First-principles data

[DFT-r2SCAN] ZnNiCoZr in F4̄3m, cubic: unit cell dimension a = 6.018 Å, mass per unit volume = 8.359 g/cm3, mean nearest-neighbour distance = 2.606 Å, distance from zinc to the closest atom in its first coordination shell = 2.606 Å, longest Zn bond length in the first coordination shell = 2.606 Å
[DFT-r2SCAN] Al₃Rh₂Ru in P4/mmm, tetragonal: unit cell dimension a = 2.981 Å, c = 8.917 Å, mass per unit volume = 8.127 g/cm3, mean nearest-neighbour distance = 2.561 Å
[r²SCAN+D3(BJ)] CdI2-type stannic selenide, -1% axial strain in the [0001] direction: unit cell dimension a = 3.829 Å, mass per unit volume = 5.872 g/cm3, mean nearest-neighbour distance = 2.713 Å, distance from tin to the closest atom in its first coordination shell = 2.713 Å, longest Sn bond length in the first coordination shell = 2.713 Å, average lateral strain = 0.098 %; vs experiment: unstrained SnSe2 (P-3m1): a = 3.81, c = 6.14 Å (single crystal); unstrained SnSe2 (trigonal, P-3m1): density 6.01 g/cm³
[DFT-r2SCAN] CuFr₂F₅ in P4/mmm, tetragonal: unit cell dimension a = 6.697 Å, c = 4.018 Å, mass per unit volume = 5.571 g/cm3, mean nearest-neighbour distance = 2.208 Å
[DFT-r2SCAN] GaRhFeZr in F4̄3m, cubic, 9 GPa: unit cell dimension a = 6.065 Å, mass per unit volume = 9.517 g/cm3, mean nearest-neighbour distance = 2.626 Å, distance from iron to the closest atom in its first coordination shell = 2.626 Å, longest Fe bond length in the first coordination shell = 2.626 Å, (V − V0)/V0 = -4.165 %
[DFT-r2SCAN] NaFeS3 in R-3, +2% biaxial strain in the (0001) plane: unit cell dimension a = 6.076 Å, c = 18.28 Å, mass per unit volume = 2.984 g/cm3, mean nearest-neighbour distance = 2.361 Å, distance from sodium to the closest atom in its first coordination shell = 2.913 Å, longest Na bond length in the first coordination shell = 3.413 Å
[DFT-r2SCAN] HgMoO₄ (mercuric molybdate) in C2/c, monoclinic, +0.8% axial strain in the [100] direction (remark: doubtful: two programs disagree under PBEsol): unit cell dimension a = 11.37 Å; vs experiment: HgMoO4 (C2/c): a = 11.282, b = 6.055, c = 5.154 Å (structure determination, on the paper's own axes)
[DFT-r2SCAN] CaPtAs2O8 in C2/m: unit cell dimension a = 8.006 Å, length of lattice vector b = 5.460 Å, c = 7.125 Å, mass per unit volume = 5.473 g/cm3, mean nearest-neighbour distance = 1.769 Å, β (conventional cell) = 91.73 deg
[DFT-r2SCAN] AuLiBa₂As₂ in P6̄m2, hexagonal: unit cell dimension a = 4.590 Å, c = 9.008 Å, mass per unit volume = 6.350 g/cm3, mean nearest-neighbour distance = 2.924 Å, distance from arsenic to the closest atom in its first coordination shell = 2.650 Å, longest As bond length in the first coordination shell = 2.650 Å
[DFT-r2SCAN] ZnMgO₂ in C2/m, monoclinic, 5 GPa: unit cell dimension a = 9.859 Å, length of lattice vector b = 2.972 Å, c = 5.139 Å, mass per unit volume = 5.451 g/cm3, mean nearest-neighbour distance = 2.089 Å, distance from zinc to the closest atom in its first coordination shell = 2.109 Å
[DFT-r2SCAN] InAl3SbAs3 in Pm: unit cell dimension a = 6.867 Å, length of lattice vector b = 4.160 Å, c = 7.211 Å, mass per unit volume = 4.371 g/cm3, mean nearest-neighbour distance = 2.502 Å, β (conventional cell) = 90.01 deg
[DFT-r2SCAN] InHg₂AgSe₄ in I4̄2m, tetragonal, (001) in-plane biaxial strain of -1%: unit cell dimension a = 6.106 Å, c = 12.30 Å, mass per unit volume = 6.805 g/cm3, mean nearest-neighbour distance = 2.630 Å, distance from silver to the closest atom in its first coordination shell = 2.639 Å, longest Ag bond length in the first coordination shell = 2.639 Å